compound, space group, case, functional, remark, result, experiment
MgCN2, P63/mmc, -, rSCAN, -, theoretical direct band gap 4.553 eV, -
LaLuNi6Cu4, #191, -, HISS+SOC, -, density of states within about 0.4 eV of the Fermi energy 0.343 states/eV per atom; enthalpy of mixing ΔH_mix from the P6/mmm end members LaNi3Cu2 and LuNi3Cu2 4.199 meV atom⁻¹, -
PtNi3O6, #146, -, TM, -, formation energy per atom -0.8 eV atom⁻¹, -
CaCrO4, #141, -, DFT (LDA), -, formation energy per atom -2.7 eV atom⁻¹, "formation enthalpy = -1379.1 kJ/mol (single crystal, 298 K)"
Sc2GaN3, #156, -, r2SCAN+SOC, -, volume per atom 13 Å^3/atom, -
YSbS3, #11, -, DFT (PBEsol), -, volume per atom 22 Å^3/atom, -
GaAlAsSb, #26, +1% equibiaxial strain in (100), DFT (PBEsol), -, lowest optical-branch frequency at the BZ center (negative for an imaginary mode) 47.84 cm^-1, -
RbBrF, #139, -, DFT (PBEsol), -, theoretical direct band gap 2.364 eV, -
Ni9Fe2Sn, #71, -, DFT (PBEsol), -, magnetic moment 0.7 μB/atom, -
Co6ZnGaSi4, P6/mmm, -, PBEsol+DMFT, -, theoretical band gap 0.0 eV, -
B2NP, #122, -, DFT (PBEsol), -, electron band mass 0.33 mₑ, -
Sn2Sb3As3, #42, -, hybrid DFT (HSE06), -, formation energy per atom 0.0 eV atom⁻¹, -
AgIrS2, R-3m, -, PET-OMat-S (machine-learned potential), -, volume per atom 20 Å^3/atom, -
Zr2ZnSi, #123, -, optB88-vdW, doubtful: it includes the strain energy of another functional's geometry, formation energy per atom -0.4 eV atom⁻¹, -
CuC2NH2Br, P-1, -, HSE06+D3(BJ), -, theoretical band gap 2.2 eV, -
TiAgF6, P-1, +1.5% biaxial strain in the (001) plane, DFT (r2SCAN), -, lattice parameter a 5.146 Å; b-axis length 5.277 Å; cell parameter along the c axis 5.483 Å; volumetric mass density 3.965 g/cm3; ⟨dNN⟩ 1.899 Å; shortest Ti nearest-neighbour distance 1.829 Å, "TiAgF6 (P-1): a = 5.16, b = 5.161, c = 5.675 Å (powder, on the paper's own axes)"